Calculated properties

We ran DFT (PBEsol) on HfTiSi (P4/nmm) (+1.6% uniaxial strain along [110]) and found that its atomic volume is 17 Å³/atom.
We ran r2SCAN meta-GGA on CsCu3Se2 (P-3m1) and found that its atomic volume is 30 Å³/atom.
When the zirconium titanium platinum silicide ZrTi2Pt3Si3 (P3m1) is calculated with PET-OMat-S (machine-learned potential), the atomic volume is 18 Å³/atom.
When Cd1 Cu2 S3 Sn1 Te1 (Cm) is calculated with r2SCAN+D3(BJ), the atomic volume is 23 Å³/atom.
When the bismuth gallium oxide Bi3GaO (Pm-3m) is calculated with r2SCAN meta-GGA, the atomic volume is 24 Å³/atom.
We ran r2SCAN meta-GGA on Al3 As2 Ga1 P2 (Pmm2) and found that its atomic volume is 22 Å³/atom.
Measurements on unstrained As2Se3 (C2/m) find a volume of 23.13 Å³/atom (diffraction). When As2Se3 (C2/m) (+1.5% uniaxial strain along [100]) is calculated with r2SCAN+D3(BJ), the atomic volume is 24 Å³/atom.
When ordered SrS0.2Se0.8 (I4/mmm) (P = 2 GPa) is calculated with MACE-MPA-0 (machine-learned potential), the atomic volume is 29 Å³/atom.
When ordered W0.5Mo0.5O3 (R3m) (uniaxial strain ε = -1% along [0001]) is calculated with ωB97X, the atomic volume is 14 Å³/atom.
Measurements on Cu3Sn (Cmcm) find a volume of 14.29 Å³/atom (293 K, diffraction). We ran DFT-LDA on intermetallic Cu3Sn (Pm-3m) and found that its atomic volume is 13 Å³/atom.
We ran r2SCAN meta-GGA on NbNi2Ga (P4/mmm) and found that its atomic volume is 13 Å³/atom.
We ran DFT (PBEsol) on Cd5 Mg2 Se2 Te5 (R3m) and found that its atomic volume is 32 Å³/atom.
We ran r2SCAN meta-GGA on B2 C1 Ni2 Y1 (I4/mmm) ((100) plane strained biaxially by -2.4%) and found that its atomic volume is 10 Å³/atom.
We ran r2SCAN meta-GGA on the silver cadmium zirconium sulfide Ag2CdZrS4 (I-42m) ((100) plane strained biaxially by -1%) and found that its atomic volume is 25 Å³/atom.
We ran r2SCAN meta-GGA on Ge1 Li1 Na1 Pb1 S4 (I-4) and found that its atomic volume is 22 Å³/atom.
When RbGaTe2 (I4/mcm) is calculated with DFT (PBEsol), the atomic volume is 33 Å³/atom.
We ran PET-OMat-S (machine-learned potential) on Nb2Mo4RhPt (Pmmm) and found that its atomic volume is 16 Å³/atom.
We ran r2SCAN meta-GGA on BeZn4S4Te (R3m) (-1.2% uniaxial strain along [11-20]) and found that its atomic volume is 20 Å³/atom.
Measurements on unstrained FeSi2 (P4/mmm) find a volume of 12.88 Å³/atom (diffraction). When FeSi2 (Fm-3m) (+1.2% biaxial strain in the (001) plane) is calculated with DFT-LDA, the atomic volume is 13 Å³/atom.
We ran r2SCAN meta-GGA on ordered Mg0.4Cd0.6S (R3m) ((0001) plane strained biaxially by +0.75%) and found that its atomic volume is 24 Å³/atom.
We ran mBEEF on intermetallic Ta3Ga (Pm-3n) and found that its atomic volume is 17 Å³/atom.
When the tantalum niobium cobalt germanide Ta3NbCo4Ge4 (P-43m) (uniaxial strain ε = +1% along [110]) is calculated with MACE-MPA-0+D3(BJ) (machine-learned potential), the atomic volume is 15 Å³/atom.
We ran DFT-LDA on Ru2RhAl (P2/m) and found that its atomic volume is 13 Å³/atom.
We ran HSE06 hybrid DFT on PbRe2O6 (P-31m) and found that its atomic volume is 14 Å³/atom.